r2SCAN+rVV10 gives MoYSbO7 (space group R-3, rhombohedral) a calculated band gap Eg of 2.54 eV.
r2SCAN+rVV10 predicts that TiSeF8 (space group P21) has a heat of formation of -2.75 eV/atom.
r2SCAN+U predicts that CrO2 (chromium(IV) oxide) (space group I-42d, tetragonal) has a heat of formation of -1.80 eV/atom. Measurements on CrO2 (P42/mnm) find a formation enthalpy of -2.1 eV/atom (298 K).
DFT-r2SCAN gives NaCl-type silver(I) iodide a shear elastic modulus of 12 GPa and a Young's modulus E of 32 GPa. When AgI (β, P63mc) is measured, the shear modulus is 4.4 GPa and the Young's modulus is 12 GPa.
DFT-r2SCAN predicts that Zn3Co2Ca (space group P6/mmm, hexagonal) has a shear elastic modulus of 49 GPa and a Young's modulus E of 121 GPa.
r2SCAN+U predicts that SrMnO6S (space group P2_1/c, monoclinic) has a total magnetic moment per atom of 0.00 μ_B/atom.
r2SCAN+U predicts that Mo2O3 (molybdenum sesquioxide) (space group Ia-3, cubic) has a density ρ of 6.41 g/cm^3 and an energy above the lowest-energy combination of other phases of 86 meV per atom.
r2SCAN+rVV10 predicts that Cu5ThSb3 (space group P6_3/mmc, hexagonal) has a heat of formation of -0.10 eV/atom.
DFT-r2SCAN predicts that Ga2RuTi3Ge3 (space group Pmmm, orthorhombic) has a calculated band gap Eg of 0.00 eV.
DFT-r2SCAN gives the (210) facet of rock-salt vanadium monohydride (space group Fm-3m, cubic) an E_surf of 1.69 J m-2.
DFT-r2SCAN gives CdRuY4 (space group F-43m, cubic) a heat of formation of -0.33 eV/atom.
r2SCAN+U gives Ni3HfO5 (space group Pmma) a density ρ of 7.46 g/cm^3 and an energy above the lowest-energy combination of other phases of 51 meV per atom.
r2SCAN+rVV10 predicts that AgSe2 (space group Pnnm, orthorhombic) (non-spin-polarized) has an atomic volume of 23.1 Å^3/atom.
DFT-r2SCAN gives Ba2Sb2Te5 (space group P2_1/c, monoclinic) a density ρ of 5.55 g/cm^3, an energy above the lowest-energy combination of other phases of 9 meV per atom and a cohesive energy per atom of 3.28 eV/atom.
DFT-HSE06 predicts that SrSiB2O6 (space group P1, triclinic) has a calculated smallest direct band-gap energy Eg,dir of 7.42 eV and a calculated Eg^SOC of 7.31 eV.
r2SCANh predicts that BeMgH4 (space group Cmcm, orthorhombic) has a heat of formation of -0.17 eV/atom.
DFT-r2SCAN predicts that ordered Ta0.25Nb0.75BeB (space group P-6m2, hexagonal) (plane: (0 0 1), along: 1 0 0) has a τ_ideal on (001) along [100] of 48.7 GPa and a shear strain at maximum shear stress of 30 %.
r2SCAN+rVV10 gives Bi4Te5 (space group C2/m, monoclinic) a heat of formation of -0.23 eV/atom. When Bi4Te5 (P-3m1) is measured, the formation enthalpy is -149.2 kJ/mol, or -0.1718 eV/atom (powder, 298 K, EMF of concentration cells).
DFT-r2SCAN predicts that cubic MoBaO3 has an atomic volume of 13.3 Å^3/atom.
DFT-r2SCAN gives Ti3Mn2H2 (space group I4/mmm) a calculated band gap Eg of 0.00 eV.
DFT-r2SCAN predicts that HfZn4N4 (space group I2_13, cubic) has a density ρ of 7.31 g/cm^3, an energy above the lowest-energy combination of other phases of 84 meV per atom and a cohesive energy per atom of 3.94 eV/atom.
DFT-HSE06 predicts that Zr2YBaO5N (space group P1, triclinic) has a calculated band gap Eg of 4.41 eV.
DFT-r2SCAN gives CrMoB2 (space group I4_1md, tetragonal) a maximum on-site magnetic moment of 1.08 Bohr magnetons, a magnetization of 0.00 T, a Fermi-level spin polarization magnitude of 0.00 % and an E(lowest non-FM order) − E(FM) of -30.2 meV per magnetic atom.
DFT-r2SCAN gives Ga3LaO6 (space group C2, monoclinic) (non-spin-polarized) a heat of formation of -2.40 eV/atom.
DFT-r2SCAN gives SnScLi (space group F-43m, cubic) a density ρ of 3.76 g/cm^3 and a cohesive energy per atom of 3.41 eV/atom.
DFT-r2SCAN predicts that the (10-10) facet of Rh4Fe3 (space group R-3, rhombohedral) has an E_surf of 2.26 J m-2.
DFT-r2SCAN gives CuPd7Mn13 (space group Imm2, orthorhombic) a K0 of 117 GPa.
DFT-r2SCAN gives Cu7O3 (space group Cmce) a heat of formation of -0.41 eV/atom.
r2SCAN+rVV10 gives the (100) surface of InRhO2(OH)2 (space group Pm) (remark: may be polar) an E_surf of 1.40 J m-2.
DFT-r2SCAN gives ZrGaAuO4 (space group P4/nmm, tetragonal) an atomic volume of 15.4 Å^3/atom.
DFT-r2SCAN gives Ga3Mn5Ge2 (space group Cmcm, orthorhombic) a calculated band gap Eg of 0.00 eV.
DFT-r2SCAN predicts that Y2Sr3Sb4 (space group C2/c, monoclinic) (non-spin-polarized) has an atomic volume of 32.5 Å^3/atom.